At the DFT-PBEsol level, rhombohedral MgZn2In2O6 in R3m, No. 160 shows a mean electron effective mass of 0.19 m_e. At the DFT-r2SCAN level, trigonal ZrNb5CN5 in P3m1, No. 156 shows a volume of 11 Å³/atom. At the DFT-r2SCAN level, monoclinic ordered Ga0.5Al0.5As0.5P0.5 in Cm, No. 8 (ε = +3% along [100], all other strain components zero) shows a hole mass (harmonic mean over directions) of 0.252 m_e, an energy relative to the unstrained cell of 9.149 meV/atom and a uniaxial stress, positive in tension of 4.429 GPa. At the PBE0+D3(BJ)-ATM level, triclinic Ga2ScAlO6 in P1, No. 1 shows a computed smallest direct gap of 5.824 eV. At the PBE+D3(BJ) level, monoclinic InNbP2Cl2 in P2/m, No. 10 shows a formation energy of -0.3 eV/atom. According to vdW-DF-C09, InAl7P5As3 in Cm has a hole mass (harmonic mean over directions) of 0.302 m_e. At the PET-OMat-S (machine-learned potential) level, orthorhombic Mn2Fe3Pd7 in Fmmm, No. 69 (remark: not the ground state) shows a volume of 15 Å³/atom. According to rigid-ion Morse (force field), Ba2TiSnO6 in Pmm2 (at 6 GPa) (remark: doubtful) has a volume of 13 Å³/atom. At the DFT-r2SCAN level, tetragonal VIr2O6 in P4_2/mnm, No. 136 shows a largest spin moment on one atom of 1.220 μB. At the DFT-r2SCAN level, rhombohedral Li4Fe3CoO8 in R-3m, No. 166 shows a largest spin moment on one atom of 4.086 μB. At the DFT (LDA) level, tetragonal ordered ZrGe0.5Si0.5O4 in P-4m2, No. 115 ((100)-plane biaxial strain: +1.5%) shows an energy relative to the unstrained cell of 3.430 meV/atom and a mean in-plane stress, positive in tension of 1.537 GPa. At the PET-OMat-S (machine-learned potential) level, monoclinic In3BAs4 in Pm, No. 6 (uniaxial [010] strain of +4.5%) shows a volume of 26 Å³/atom. At the DFT-PBE level, trigonal In2GaAl3N6 in P3m1, No. 156 shows a computed band gap of 1.0 eV. According to DFT-PBEsol, BaPbHf2O6 in Pmm2 has a mean electron effective mass of 0.92 m_e. At the DFT-PBEsol level, orthorhombic ordered Ge0.125Si0.875 in Amm2, No. 38 (+1% biaxial (100) strain at constant perpendicular cell length) shows a mean electron effective mass of 0.30 m_e. At the r²SCAN+rVV10 level, tetragonal SnO shows a density of states within about 0.2 eV of the Fermi level of 0.026 states/eV per atom. At the DFT-PBE level, Mg2Zr3O8 in P63mc shows a lattice constant a of 6.400 Å, a lattice constant c of 9.432 Å, a density of 4.470 g/cm³ and a mean distance to the nearest neighbour of 2.075 Å. According to DFT-PBE, CoPb3Bi in P42/mnm has a net magnetic moment of 0.2 μB/atom. At the DFT-PBE level, hexagonal GaN in P6_3/mmc, No. 194 shows a volume of 10 Å³/atom. Experimentally, GaN (P63mc) has a volume of 11.52 Å³/atom (diffraction). At the DFT-PBE level, Ge8SiC in Imm2 shows a volume of 21 Å³/atom. At the DFT-PBEsol level, monoclinic MnRuP2 in P2_1/m, No. 11 (-4.5% biaxial (100) strain at constant perpendicular cell length) shows a density of states within about 0.2 eV of the Fermi level of 0.376 states/eV per atom, an energy relative to the unstrained cell of 95.98 meV/atom and a mean in-plane stress, positive in tension of -31.44 GPa. At the MS2 level, MgGeN2 in P3m1 (remark: doubtful) shows a hole mass (harmonic mean over directions) of 0.420 m_e. At the MACE-MPA-0 (machine-learned potential) level, cubic PtCoSi in F-43m, No. 216 shows a bulk modulus of 181 GPa. At the GFN1-xTB (tight binding) level, GaAs in P63mc (on the lattice of InAs) shows a shear modulus (Hill average) of 22.94 GPa, a Young's modulus (Hill average) of 53.02 GPa, an elastic constant C11 of 58.12 GPa, an elastic constant C12 of 12.04 GPa, an elastic constant C13 of 6.99 GPa and an elastic constant C33 of 62.57 GPa. In the lab, unstrained GaAs (F-43m) shows a shear modulus of 46.6 GPa and a Young's modulus of 117 GPa.